With r2SCAN+rVV10, we obtain for tetragonal RbBr3 (rubidium tribromide) in P4/mmm an E_f of -0.94 eV atom⁻¹. When RbBr3 (Pnma) is measured, the formation enthalpy is -100 kcal/mol (298 K).
With r2SCAN, we obtain for orthorhombic Y3Ir4Zn7 in Immm an E_f of -0.52 eV atom⁻¹.
With r2SCAN+rVV10, we obtain for KH in P63/mmc an E_f of -0.28 eV atom⁻¹. As measured, KH (Fm-3m) has a formation enthalpy of -57.74 kJ/mol, or -0.2992 eV/atom (powder, 298.15 K, National Bureau of Standards evaluation of thermochemical measurements).
Calculations on monoclinic Ag4SeS in P2_1/m with HSE06 yield an E_f of -0.16 eV atom⁻¹.
With r2SCAN, we obtain for tetragonal AcRhSi in P4/nmm an E_f of -0.93 eV atom⁻¹.
Calculations on rhombohedral PtGaO2 in R-3m with r2SCAN+rVV10 yield an E_f of -1.44 eV atom⁻¹.
Calculations on inverse perovskite Sr3GeO in Pnma with r2SCAN+rVV10 yield an E_f of -1.64 eV atom⁻¹.
With r2SCAN+rVV10, we obtain for tetragonal BaAuH in P4/nmm an E_f of -0.52 eV atom⁻¹.